1. D019 TiCo₃, (0001) surface, 8.2 Å thick film: BEEF-vdW (remark: doubtful) E_vac − EF 4.96 eV
2. hexagonal intermetallic Y₃IrNi₂Al₃ in P6̄2m, No. 189: HSE (remark: doubtful: it includes the strain energy of another functional's geometry) enthalpy of formation -0.77 eV atom⁻¹
3. tetragonal Zr₂TaGe₂ (zirconium tantalum germanide) in P4/mbm, No. 127, (101) surface, 9.9 Å thick film: HSE D(E) averaged from about 0.2 eV below to about 0.2 eV above EF 0.436 states/eV per atom
4. tetragonal ordered W₀.₅Mo₀.₅Si in P4mm, No. 99: r2SCAN+SOC D(E) averaged from about 0.4 eV below to about 0.4 eV above EF 0.302 states/eV per atom
5. tetragonal intermetallic SrIn₈ in I4/mmm, No. 139, (100) surface, 14.7 Å thick film: LDA (remark: doubtful: it includes the strain energy of another functional's geometry) specific surface energy 0.52 J m⁻²
6. trigonal HfZr₃Al₂C₂ (hafnium zirconium aluminum carbide) in P3m1, No. 156, neutral Alᵢ center, 32-atom simulation cell, with respect to the elemental phases: HSE (remark: doubtful: it includes the strain energy of another functional's geometry) ΔEf -0.76 eV
7. tetragonal Ca₂ScPt₇P₃ (calcium scandium platinum phosphide) in I4̄m2, No. 119, neutral V_P center (4-fold site), 26-atom supercell: HSE D(E) averaged from about 0.4 eV below to about 0.4 eV above EF 0.311 states/eV per atom
8. orthorhombic intermetallic Rh₆CuAl₅ in Cmmm, No. 65, (010) surface, 18.8 Å thick film: GGA-PBEsol E_vac − EF 4.92 eV
9. kesterite-type Cu₂ZnSnSe₄, Mn_Sn center, 1/4 substitution: GGA-PBEsol net spin magnetic moment per cell 3 μ_B, maximum local spin moment 3.540 μ_B
10. D03 Fe₃Al, Be_Fe center (next to 4 Al and 4 Fe), 1/24 substitution: r²SCAN D(E) averaged from about 0.4 eV below to about 0.4 eV above EF 0.671 states/eV per atom, DOS spin polarization near EF -48.36 %, net spin magnetic moment per cell 56.42 μ_B, maximum local spin moment 2.725 μ_B
11. hexagonal ZnTe (zinc telluride) in P6₄22, No. 181, Se_Te center, 1/12 substitution: GGA-PBEsol calculated largest gap near EF 0.396 eV, calculated energy gap between occupied and unoccupied states 0.396 eV; vs experiment: undoped ZnTe (F-43m): band gap 2.26 eV
12. tetragonal Nb₃Si₂ (niobium silicide) in P4/mbm, No. 127, Zr_Nb center (6-fold site), 1/18 substitution: GGA-PBEsol D(E) averaged from about 0.4 eV below to about 0.4 eV above EF 0.578 states/eV per atom
13. monoclinic intermetallic Sc₂AgGa₂ in C2/m, No. 12, (010) surface, 8.5 Å thick film: LDA D(E) averaged from about 0.2 eV below to about 0.2 eV above EF 0.930 states/eV per atom
14. rhombohedral Rb₂KAg₃Sb₂ (rubidium potassium silver antimonide) in R3̄m, No. 166: r²SCAN unit-cell edge length a 6.358 Å, c lattice constant 22.91 Å
15. trigonal intermetallic Sc₃Pt₂Sn₃ in P31m, No. 157, neutral V_Sc center, 24-atom supercell: BEEF-vdW D(E) averaged from about 0.4 eV below to about 0.4 eV above EF 0.484 states/eV per atom
16. tetragonal Ba₂YbTaO₆ (barium ytterbium tantalum oxide) in I4/mmm, No. 139, neutral V_Ba center, 30-atom supercell: r²SCAN (remark: doubtful: the cells may be in different spin or electronic states, so their differences needn't come from the stated change) net spin magnetic moment per cell 5 μ_B
17. trigonal In₈P₄As₃Sb in P3m1, No. 156: SCAN0 calculated largest gap near EF 0.599 eV, calculated energy gap between occupied and unoccupied states 0.599 eV
18. hexagonal intermetallic Mg₃La in P6₃/mmc, No. 194, (0001) surface, 5.2 Å thick film: vdW-DF-C09 E_vac − EF 2.56 eV
19. tetragonal CsK₂Br₃ (cesium potassium bromide) in I4/mmm, No. 139: PET-OMat-S (machine-learned potential) bulk modulus B 12 GPa
20. tetragonal ordered Cd₀.₈Hg₀.₂Te in I4̄m2, No. 119, (100) surface, 6.9 Å thick film: GGA-PBEsol electron affinity 3.89 eV
21. rhombohedral La₂ZnPtO₆ (lanthanum zinc platinum oxide) in R3̄, No. 148, neutral V_La center, 30-atom supercell: HSE (remark: doubtful: the k-mesh, or the interpolation on it, may be too coarse) calculated largest gap near EF 1.935 eV, calculated energy gap between occupied and unoccupied states 0.052 eV, net spin magnetic moment per cell 1 μ_B
22. tetragonal intermetallic Zr₄Ta₄Rh in I4/mmm, No. 139: r²SCAN (remark: doubtful) unit-cell edge length a 10.28 Å, c lattice constant 3.275 Å
23. orthorhombic Al₇P₂As₅ in Imm2, No. 44, Sb_As center (site 3 of 3), 1/10 substitution: HSE calculated largest gap near EF 1.781 eV, calculated energy gap between occupied and unoccupied states 1.781 eV
24. tetragonal intermetallic MoCoNi₂ in I4/mmm, No. 139, neutral Hᵢ center, 36-atom supercell: BEEF-vdW D(E) averaged from about 0.4 eV below to about 0.4 eV above EF 1.004 states/eV per atom
25. hexagonal intermetallic HfZrPd₄In₂ in P6̄m2, No. 187, (112̄0) surface, 4.5 Å thick film: HSE calculated bandgap 0.00 eV
26. wolframite-type ScTaO4 in P2/c: GGA-PBEsol average volume per atom 11.6 Å³/atom
27. Ti5Ru6Al in Immm, neutral C interstitial, 24-atom cell, from the pure elements: r²SCAN ΔEf 1.93 eV
28. M-YTaO₄ in C2/c, No. 15, Ba_Ta center, 1/4 substitution: MS1 net spin magnetic moment per cell 3.001 μ_B, maximum local spin moment 0.504 μ_B
29. trigonal LiSrCuF₆ (lithium strontium copper fluoride) in P312, No. 149, neutral Heᵢ center, 27-atom supercell: DD-RSH-CAM (remark: doubtful) calculated largest gap near EF 9.569 eV
30. Rh4P4Se3S in R3: GGA-PBEsol absorption edge at α = 10 μm⁻¹ 1.709 eV, optical reflectivity at a wavelength of 589 nm 51.88 %, RI at 589 nm 5.427, extinction coefficient at 589 nm 1.952, RI at 193 nm 1.275, extinction coefficient at 193 nm 2.049
31. trigonal intermetallic Sc₆PtBi₂ in P31m, No. 157: MS2 D(E) averaged from about 0.4 eV below to about 0.4 eV above EF 1.136 states/eV per atom
32. Co3Cu2NiAl6 in Pm: GGA-PBEsol average volume per atom 11.9 Å³/atom